First-principles data

HSE gives cadmium selenochromite spinel (remark: of the electrons alone, at long wavelengths) a refraction index of 2.96 and a birefringence Δn of 0.000. When it is measured, the refractive index is 3.02 (spinel, 298 K). revPBE predicts that herzenbergite (tin(II) sulfide) (remark: of the electrons alone, at long wavelengths) has a refraction index of 3.28 and a birefringence Δn of 0.164. In the lab, SnS (Pnma) shows a refractive index of 3.6 (single crystal, doped, infrared reflectivity). r²SCAN0 predicts that delafossite copper(I) aluminate [R3̄m, rhombohedral] (remark: of the electrons alone, at long wavelengths) has a refraction index of 2.09 and a birefringence Δn of 0.268. HSE predicts that DGG garnet (at the HSE06-D3 geometry) (remark: of the electrons alone, at long wavelengths) has a refraction index of 1.92 and a birefringence Δn of 0.000. r²SCAN predicts that BaSi2O5 [Pnma] (on the r2SCAN+rVV10 structure) (remark: of the electrons alone, at long wavelengths) has a refraction index of 1.63 and a birefringence Δn of 0.0292. As measured, it has a refractive index of 1.617 (sanbornite (β, orthorhombic), at 589 nm, single value for biaxial crystal). HSE predicts that NiO [Fm-3m] (on the r2SCAN structure) (remark: on the structure from r²SCAN, of the electrons alone, at long wavelengths) has a refraction index of 2.26 and a birefringence Δn of 0.000. When it is measured, the refractive index is 2.27 (bunsenite, rock-salt, at 671 nm) and the size of the birefringence is 0.003 (at 590 nm, thin layer, single antiferromagnetic domain below Néel temperature, optic axis [111], approximate). r²SCAN0 predicts that wurtzite zinc(II) oxide (remark: of the electrons alone, at long wavelengths) has a refraction index of 1.88 and a birefringence Δn of 0.0149. In the lab, it shows a refractive index of 2.01 (at 633 nm) and a size of the birefringence of 0.016 (hexagonal, at 589 nm). RPBE predicts that orthorhombic potassium chlorate(VII) (remark: of the electrons alone, at long wavelengths) has a refraction index of 1.42 and a birefringence Δn of 0.00508. When it is measured, the refractive index is 1.4737 (orthorhombic, at 589 nm, single value). BLYP gives rock salt barium monoselenide [Fm3̄m, cubic] (remark: of the electrons alone, at long wavelengths) a refraction index of 2.22 and a birefringence Δn of 0.000. In the lab, it shows a refractive index of 2.268 (cubic, at 589 nm, 298 K). GGA-PBEsol gives wurtzite aluminium nitride [P6₃mc, hexagonal] (remark: of the electrons alone, at long wavelengths) a refraction index of 2.14 and a birefringence Δn of 0.0539. In experiments on it, the refractive index is 2.1 (wurtzite, at 555 nm, 300 K). BLYP predicts that BiMg₂VO₆ [Pnma, orthorhombic] (remark: of the electrons alone, at long wavelengths) has a refraction index of 1.97 and a birefringence Δn of 0.183. revPBE+D3 gives BiCu₃O₂(SeO₃)₂Cl francisite (remark: of the electrons alone, at long wavelengths) a refraction index of 2.56 and a birefringence Δn of 0.408. r²SCAN predicts that bismuth oxyselenide (Bi₂O₂Se) [I4/mmm, tetragonal] (structure from r2SCAN with the rVV10 vdW correction) (remark: of the electrons alone, at long wavelengths) has a refraction index of 3.31 and a birefringence Δn of 0.419. r²SCAN0 gives Bi4O3(BO3)2 [P21/c] (remark: of the electrons alone, at long wavelengths) a refraction index of 2.12 and a birefringence Δn of 0.0424. r²SCAN with independent particles and HSE06's gap, at 589 nm gives β-Ga2O3 [C2/m] (on the r2SCAN structure) a refraction index of 1.89 and a birefringence Δn of 0.0216. When Ga2O3 (C2/m) is measured, the refractive index is 1.95 (β, at 800 nm, approximate, anisotropy very small). r²SCAN with independent particles and HSE06's gap, at 589 nm gives Ba5Nb4O15 [P-3m1] (on the r2SCAN structure) a refraction index of 2.19 and a birefringence Δn of 0.107.